r2SCAN run on beta-BW finished: ρ_calc = 15.62 g/cm^3, energy above the lowest-energy combination of other phases = 15 meV/atom, cohesive energy (E_coh) = 7.44 eV per atom, DOS(EF) = 0.38 per eV per atom [expt.: density = 16 g/cm³ (β); BW (tetragonal, I41/amd): cohesive energy = 7.73 eV per atom (atomization energy from thermochemical data at 298 K)]
HSE06 run on ILaTe (Pnma, orthorhombic) finished: calculated smallest direct band-gap energy Eg,dir = 2.22 eV
r²SCAN+rVV10 run on Cs3RbTe4 (P-6m2) finished: magnetic moment per atom = 0.0 μ_B/atom
HSE06 run on CsLuTe₂ (I4/mcm, tetragonal) finished: calculated E_gap = 2.6 eV
r²SCAN+U run on K3CoF6 (P21/c), no spin finished: volume per atom = 16 A^3/atom
r2SCAN run on BeNiF5 (P4/n) finished: magnetic moment per atom = 0.0 μ_B/atom
a study of an altermagnet's splitting in HSE06 (with r²SCAN's k-mesh correction) run on MgMnS₂ (Pnnm, orthorhombic) (remark: from a coarse k-mesh) finished: mean altermagnetic spin-splitting energy calculated with the HSE06 hybrid functional = 0.123 eV
RPBE run on B20 RhSi (P213), compare: structure finished: RPBE equilibrium volume = 13.32 A^3/atom, formation energy computed using the RPBE functional = -0.761 eV per atom [expt.: formation enthalpy = -122.17 kJ/mol; RhSi (P21/c): volume = 13.04 Å³/atom (diffraction)]
r²SCAN+U run on F₄Li₄Ni₃O₃ (I4/mmm, tetragonal) finished: highest magnetic moment on any atom = 1.66 Bohr magnetons, Js = 0.00 T, energy change from FM to the most stable non-FM ordering = -95 meV per magnetic atom
r2SCAN run on Bi₂MgMnTi₄ (I4/mcm, tetragonal) finished: volume per atom = 19 A^3/atom
HSE06 run on ClNO₄W₂ (Pm, monoclinic) finished: calculated smallest direct band-gap energy Eg,dir = 2.51 eV
the learned potential PET-MAD, at its own relaxed structure and not DFT's run on CsNaCuS3 (P-62m) finished: volume V after geometry optimisation with a machine-learned force field = 27.94 A^3/atom, MLIP formation energy (MLIP-relaxed structures) = -0.663 eV per atom, machine-learned force field energy above the hull of competing phases at MLFF-optimised geometries = 189 meV/atom
r²SCAN+D4 run on C₃Cl₃N₃O₃ (C2, monoclinic) finished: magnetic moment per atom = 0.0 μ_B/atom
PBEsol+U+V run on Co₄O₇Sb₂ (P3m1, trigonal), element: Co finished: mean linear-response U = 7.60 eV, linear-response inter-site V averaged over the ligands = 1.15 eV, d-state share of the valence band edge calculated with PBEsol+U+V = 6 %
PBE run on As₄Ce₃Co₃ (I-43d, cubic) finished: volume per atom = 18 A^3/atom
PBE run on Ca₂GePt₂ (C2/c, monoclinic) finished: ΔHf = -0.9 eV per atom
r2SCAN run on CoPdO4 (P2/m) finished: ρ_calc = 6.72 g/cm^3, energy above the lowest-energy combination of other phases = 42 meV/atom, cohesive energy (E_coh) = 4.10 eV per atom, DOS(EF) = 0.39 per eV per atom
HSE06 run on AgClCs₂Te (P6₃/mmc, hexagonal) finished: calculated smallest direct band-gap energy Eg,dir = 1.70 eV
r2SCAN run on CaCuN (P42/mmc) finished: magnetic moment per atom = 0.0 μ_B/atom
r²SCAN+U fit to orders, Monte Carlo run on CrF₆PtRb (F-43m, cubic) finished: TC from Jij fitted to energies of spin configurations = 214 K
r2SCAN run on Br₂Mg₃S₄Si (P-1, triclinic) finished: magnetic moment per atom = 0.0 μ_B/atom
r2SCAN run on Cs₂SiTe₄Zn (I-42m, tetragonal) finished: magnetic moment per atom = 0.0 μ_B/atom
r²SCAN+U run on F₁₂Ni₅ (P2/m, monoclinic) finished: highest magnetic moment on any atom = 1.75 Bohr magnetons, Js = 0.00 T, energy change from FM to the most stable non-FM ordering = -12.6 meV per magnetic atom
G0W0 with the Bethe-Salpeter equation (from r²SCAN) run on Ba₂HN (R-3m, rhombohedral) finished: lowest direct exciton energy (G0W0+BSE) = 1.88 eV, calculated exciton binding energy Eb accounted for in the optical band gap = 0.48 eV
r2SCAN run on Gd₂Sb₄Zn (P-4m2, tetragonal) finished: volume per atom = 27 A^3/atom
PBE run on Sm2MgO2Se2 (P42/nmc) finished: ρ_calc = 5.89 g/cm^3, energy above the lowest-energy combination of other phases = 33 meV/atom
r2SCAN run on LiNbO₅Pb₂ (P4mm, tetragonal) finished: ρ_calc = 7.08 g/cm^3, energy above the lowest-energy combination of other phases = 66 meV/atom, cohesive energy (E_coh) = 5.13 eV per atom
an optimally tuned hybrid (PBE-based) run on matlockite (ClFPb) finished: optimally tuned short-range exact-exchange fraction = 35.8 %, Wannier spread Ω of the orbital used for tuning = 2.19 Å²
r2SCAN run on CdMg₅Sn₃ (P3m1, trigonal) finished: volume per atom = 26 A^3/atom
PBE run on hexagonal AlDyPd (remark: 4f moments left out) finished: magnetic moment per atom = 0.0 μ_B/atom
r²SCAN+rVV10 run on F₇LiV₂ (P-1, triclinic) finished: ΔHf = -3.2 eV per atom
r²SCAN+rVV10 run on CrSBr (Pmmn) (remark: the magnetic order is undecided) finished: highest magnetic moment on any atom = 2.78 Bohr magnetons, Js = 0.52 T, energy change from FM to the most stable non-FM ordering = 0.0 meV per magnetic atom [expt.: ordered moment = 3.09 μB (orthorhombic FeOCl-type, for Cr, 1.8 K, neutron powder diffraction), saturation moment per atom = 0.9167 μB (orthorhombic layered van der Waals, single crystal, in a saturating field, magnetization)]